Simulation summary

| Crystal | Space group | Theory | Remark | Result | experimental value |
|---|---|---|---|---|---|
| luzonite-type In0.25Ga0.75P | P-43m | PET-OMat-S (machine-learned potential) | - | Voigt–Reuss–Hill shear modulus 41.59 GPa; E_Hill 103.9 GPa; energy of mixing ΔE_mix (reference states: InP and GaP, both in space group F-43m) 20.10 meV atom⁻¹; ν_VRH 0.249; theoretical Vickers hardness (H_v, empirical model) 6.279 GPa; polycrystalline longitudinal elastic wave velocity v_l 5.450 km/s | - |
| Ru2Sb2TeS | P21 | PBE | - | Voigt–Reuss–Hill shear modulus 75.03 GPa; E_Hill 185.5 GPa; ν_VRH 0.236; polycrystalline longitudinal elastic wave velocity v_l 5.192 km/s; aggregate shear-wave velocity V_S 3.051 km/s | - |
| ordered Mg0.2Zn0.8O | Cm | MACE-MPA-0 (machine-learned potential) | - | Voigt–Reuss–Hill shear modulus 42.94 GPa; E_Hill 115.8 GPa; ν_VRH 0.348 | - |
| Mn-Fe-Ni compound MnFe2Ni3 | Pmmm | PET-OMat-S (machine-learned potential) | - | Voigt–Reuss–Hill shear modulus 63.06 GPa; E_Hill 155.2 GPa; ν_VRH 0.231; polycrystalline longitudinal elastic wave velocity v_l 4.654 km/s; aggregate shear-wave velocity V_S 2.753 km/s; elastic Debye temperature θ_D 403.4 K | - |
| Cu-Ga-Sn compound Cu6GaSn | P-6m2 | PET-OMat-S (machine-learned potential) | - | Voigt–Reuss–Hill shear modulus 40.29 GPa; E_Hill 108.1 GPa; elastic tensor component C11 155.0 GPa; elastic tensor component C12 92.57 GPa; elastic tensor component C13 85.89 GPa; elastic tensor component C33 182.6 GPa | - |
| Ti3CN2 | P-3m1 | PET-OMAD-S (machine-learned potential) | - | Voigt–Reuss–Hill shear modulus 175.6 GPa; E_Hill 431.1 GPa; elastic tensor component C11 489.7 GPa; elastic tensor component C12 140.3 GPa; elastic tensor component C13 164.6 GPa; elastic tensor component C33 457.2 GPa | - |
| MgCdSn2O6 | R3 | PBEsol | - | Voigt–Reuss–Hill shear modulus 61.08 GPa; E_Hill 160.6 GPa; elastic tensor component C11 276.9 GPa; elastic tensor component C12 133.3 GPa | - |
| CaMgSi (calcium magnesium silicide) | F-43m | MACE-MPA-0+D3(BJ) (machine-learned potential) | - | Voigt–Reuss–Hill shear modulus 35.96 GPa; E_Hill 89.06 GPa; energy of mixing ΔE_mix (reference states: Mg2Si and Ca2Si, both in space group Fm-3m) -60.47 meV atom⁻¹; ν_VRH 0.238; polycrystalline longitudinal elastic wave velocity v_l 6.947 km/s; aggregate shear-wave velocity V_S 4.071 km/s | - |
| Mg3CdZn2O6 (magnesium cadmium zinc oxide) | Cm | MACE-MPA-0 (machine-learned potential) | - | Voigt–Reuss–Hill shear modulus 69.47 GPa; E_Hill 180.4 GPa; highest phonon frequency at q = 0 for the cell used in the calculation 528.4 cm⁻¹; energy of mixing ΔE_mix (reference states: Mg2ZnO3 and Cd2ZnO3, both in space group C2/m) 43.84 meV atom⁻¹; ν_VRH 0.298; polycrystalline longitudinal elastic wave velocity v_l 6.689 km/s | - |
| SnPb3SeS3 | Pm-3m | LDA | doubtful | Voigt–Reuss–Hill shear modulus 35.60 GPa; E_Hill 90.20 GPa; elastic tensor component C11 160.6 GPa; elastic tensor component C12 16.48 GPa; elastic tensor component C44 21.26 GPa; ν_VRH 0.267 | - |
| CoPt2Ni | Pmmm | MACE-MPA-0 (machine-learned potential) | - | Voigt–Reuss–Hill shear modulus 97.01 GPa; E_Hill 255.2 GPa; ν_VRH 0.315 | - |
| InAl3N2As2 | P3m1 | MACE-MPA-0 (machine-learned potential) | - | Voigt–Reuss–Hill shear modulus 29.33 GPa; E_Hill 79.40 GPa; elastic tensor component C11 120.9 GPa; elastic tensor component C12 74.27 GPa; elastic tensor component C13 65.66 GPa; elastic tensor component C33 165.5 GPa | - |
| Zn4Te2SSe | Amm2 | Stillinger-Weber (force field) | - | Voigt–Reuss–Hill shear modulus 32.86 GPa; E_Hill 86.98 GPa; highest phonon frequency at q = 0 for the cell used in the calculation 416.0 cm⁻¹; energy of mixing ΔE_mix (reference states: Zn4S3Se and Zn4Te3Se, both in space group Amm2) 20.52 meV atom⁻¹; ν_VRH 0.324; polycrystalline longitudinal elastic wave velocity v_l 4.908 km/s | - |
| Zr8C7N | Fm-3m | PET-OMAD-S (machine-learned potential) | - | Voigt–Reuss–Hill shear modulus 147.3 GPa; E_Hill 361.6 GPa; elastic tensor component C11 486.7 GPa; elastic tensor component C12 88.59 GPa; elastic tensor component C44 120.2 GPa; highest phonon frequency at q = 0 for the cell used in the calculation 667.2 cm⁻¹ | - |
| CdMg2ZnO4 (cadmium magnesium zinc oxide) | Pm | MACE-MPA-0 (machine-learned potential) | - | Voigt–Reuss–Hill shear modulus 32.63 GPa; E_Hill 88.41 GPa; highest phonon frequency at q = 0 for the cell used in the calculation 547.8 cm⁻¹; energy of mixing ΔE_mix (reference states: CdZn3O4 and CdMg3O4, both in space group Pm) -3.933 meV atom⁻¹; ν_VRH 0.354; polycrystalline longitudinal elastic wave velocity v_l 5.656 km/s | - |
| TiPBr | P3m1 | PET-OMat-S+D3(BJ) (machine-learned potential) | - | Voigt–Reuss–Hill shear modulus 23.23 GPa; E_Hill 57.32 GPa; elastic tensor component C11 104.8 GPa; elastic tensor component C12 25.16 GPa; elastic tensor component C13 10.77 GPa; elastic tensor component C33 47.69 GPa | - |
| Al-Co-Ru compound Al4CoRu3 | Im-3m | PBE | - | Voigt–Reuss–Hill shear modulus 105.6 GPa; E_Hill 268.8 GPa; energy of mixing ΔE_mix (reference states: AlRu and AlCo, both in space group Pm-3m) 0.941 meV atom⁻¹; ν_VRH 0.272; polycrystalline longitudinal elastic wave velocity v_l 6.743 km/s; aggregate shear-wave velocity V_S 3.773 km/s | - |
| marcasite ruthenium diphosphide | - | PET-OMat-S (machine-learned potential) | - | Voigt–Reuss–Hill shear modulus 135.0 GPa; E_Hill 327.2 GPa; ν_VRH 0.212; polycrystalline longitudinal elastic wave velocity v_l 7.763 km/s; aggregate shear-wave velocity V_S 4.693 km/s; elastic Debye temperature θ_D 630.2 K | - |
| GaAl7Te3Se3S2 | Pm | PET-OMAD-S+D3(BJ) (machine-learned potential) | - | Voigt–Reuss–Hill shear modulus 14.79 GPa; E_Hill 38.74 GPa; highest phonon frequency at q = 0 for the cell used in the calculation 449.1 cm⁻¹; energy of mixing ΔE_mix (reference states: Ga8Te3Se3S2 and Al8Te3Se3S2, both in space group Pm) -6.171 meV atom⁻¹; ν_VRH 0.310 | - |
| Co-Cu compound CoCu | R-3m | PET-OMat-S (machine-learned potential) | - | Voigt–Reuss–Hill shear modulus 70.24 GPa; E_Hill 185.1 GPa; elastic tensor component C11 305.2 GPa; elastic tensor component C12 137.3 GPa; elastic tensor component C13 87.24 GPa; elastic tensor component C33 292.2 GPa | - |
| SrCa2F6 (strontium calcium fluoride) | I4/mmm | PBEsol | - | Voigt–Reuss–Hill shear modulus 37.83 GPa; E_Hill 98.35 GPa; elastic tensor component C11 128.2 GPa; elastic tensor component C12 66.25 GPa; elastic tensor component C13 48.53 GPa | - |
| PtCs2Cl5F | I4mm | PBEsol | - | Voigt–Reuss–Hill shear modulus 6.52 GPa; E_Hill 16.45 GPa; highest phonon frequency at q = 0 for the cell used in the calculation 513.2 cm⁻¹; energy of mixing ΔE_mix (reference states: Cs2PtF6 and Cs2PtCl6, both in space group Fm-3m) 12.74 meV atom⁻¹; ν_VRH 0.261; polycrystalline longitudinal elastic wave velocity v_l 2.179 km/s | - |
| Hf3ZrN4 | Pm-3m | SevenNet-l3i5 (machine-learned potential) | - | Voigt–Reuss–Hill shear modulus 119.8 GPa; E_Hill 311.3 GPa; highest phonon frequency at q = 0 for the cell used in the calculation 523.3 cm⁻¹; energy of mixing ΔE_mix (reference states: ZrN and HfN, both in space group Fm-3m) 0.187 meV atom⁻¹; ν_VRH 0.299; polycrystalline longitudinal elastic wave velocity v_l 5.902 km/s | - |
| Ag (metallic silver) | - | PET-OMAD-S (machine-learned potential) | - | Voigt–Reuss–Hill shear modulus 40.63 GPa; E_Hill 108.8 GPa; elastic tensor component C11 148.2 GPa; elastic tensor component C12 94.60 GPa; elastic tensor component C44 53.71 GPa | shear modulus = 29 GPa (polycrystal, cast block, average over directions, torsion), Young's modulus = 75.8 GPa (fcc, average), C11 = 124 GPa (A1, single crystal, 298 K, adiabatic), C12 = 93.67 GPa (300 K, adiabatic), C44 = 46 GPa (cubic, single crystal, 298 K) |